First-principles data

Calculations on InAl4PSb4 (R3m) with DFT-r2SCAN yield a volume of 29 Å³ per atom.

With MACE-MPA-0 (machine-learned potential), we obtain for TaIr3 (R-3m) a volume of 15 Å³ per atom. Measurements on TaIr3 (Pm-3m) find a volume of 14.67 Å³/atom (diffraction).

Calculations on Li7Ag2 (P-31m) with DFT-r2SCAN yield a volume of 18 Å³ per atom.

Calculations on Ba3SrNi4O8 (Imm2) with DFT-r2SCAN yield a volume of 15 Å³ per atom.

Calculations on Mg4Co2NiZn (R-3m) with DFT-r2SCAN yield a volume of 15 Å³ per atom.

Calculations on PtNi2Ge4 (R-3m) (-1.2% biaxial strain in the (0001) plane) with optPBE-vdW yield a volume of 16 Å³ per atom.

Calculations on ThCr2Si2-type ScCo2Si2 with PET-OMat-S (machine-learned potential) yield a volume of 14 Å³ per atom.

With optPBE-vdW, we obtain for FeCo2Sn (P4/mmm) (-1.6% biaxial strain in the (001) plane) a volume of 13 Å³ per atom.

With DFT-r2SCAN, we obtain for aluminum niobate (AlNbO4) (P2/c) a volume of 10 Å³ per atom.

Calculations on Gd2NiZn3 (Pmm2) (+0.75% uniaxial strain along [010]) with DFT-PBEsol yield a volume of 19 Å³ per atom.

With DFT-PBEsol, we obtain for BeZnTe2 (Cm) a volume of 25 Å³ per atom.

With PET-OMat-S (machine-learned potential), we obtain for Ti5Ta (Amm2) a volume of 18 Å³ per atom.

With SCAN, we obtain for V2CoNi2Si4 (P3m1) a volume of 13 Å³ per atom.

With DFT-PBEsol, we obtain for epsilon-Fe2N-type ditungsten carbide a volume of 12 Å³ per atom.

With DFT-r2SCAN, we obtain for In5SbAs4 (I4/mmm) (at 0.5 GPa) a volume of 24 Å³ per atom.

Calculations on Ti6PtIn (Pm-3) (at 1.5 GPa) with DFT-HSE06 yield a volume of 17 Å³ per atom.

With MACE-MPA-0 (machine-learned potential), we obtain for Y4Ni3Pt (P4/mmm) a volume of 20 Å³ per atom.

With r2SCAN+D3(BJ), we obtain for Cd2Al2Se3Te2 (P-3m1) (+3% biaxial strain in the (0001) plane) a volume of 28 Å³ per atom.

With SevenNet-0+D3(BJ) (machine-learned potential), we obtain for InAl2P3 (Imm2) a volume of 22 Å³ per atom.

With PET-OMat-S (machine-learned potential), we obtain for Na2AuBi (Cmcm) a volume of 28 Å³ per atom.

Calculations on xenon (Xe) (Fm-3m) with r2SCAN+D3(BJ) yield a volume of 61 Å³ per atom.

Calculations on MgZnSe2 (Pmc21) with DFT-PBEsol yield a volume of 24 Å³ per atom.

With r2SCAN+rVV10, we obtain for Hg3BiI3 (Pm) (-4.5% uniaxial strain along [010]) a volume of 39 Å³ per atom.

With rSCAN, we obtain for Sr2Ca2Sb2S (I4/mmm) a volume of 33 Å³ per atom.

With DFT-PBEsol, we obtain for MgZn2InGaO6 (Pm) (+1.5% biaxial strain in the (001) plane) a volume of 12 Å³ per atom.

Calculations on Cu3Co (Immm) with DFT-PBEsol yield a volume of 11 Å³ per atom.

With DFT-r2SCAN, we obtain for CdN4H8Cl2 (C2/m) a volume of 10 Å³ per atom.

With rev-vdW-DF2, we obtain for 1T-MoS2 (P-3m1) (at 4 GPa) a volume of 16 Å³ per atom. In the lab, MoS2 (R3m) at ambient pressure shows a volume of 17.61 Å³/atom (diffraction).

With r2SCAN+rVV10, we obtain for Zn4HgSeTe4 (I4mm) a volume of 25 Å³ per atom.

Calculations on TaNb9 (P4/mmm) with GFN1-xTB (tight binding) yield a volume of 19 Å³ per atom.

Calculations on fcc rhodium with DFT-r2SCAN yield a volume of 14 Å³ per atom. Experiment gives Rh (Fm-3m) a volume of 13.75 Å³/atom (diffraction).

Calculations on Ti2FeCoSb2 (R3m) with BEEF-vdW yield a volume of 17 Å³ per atom.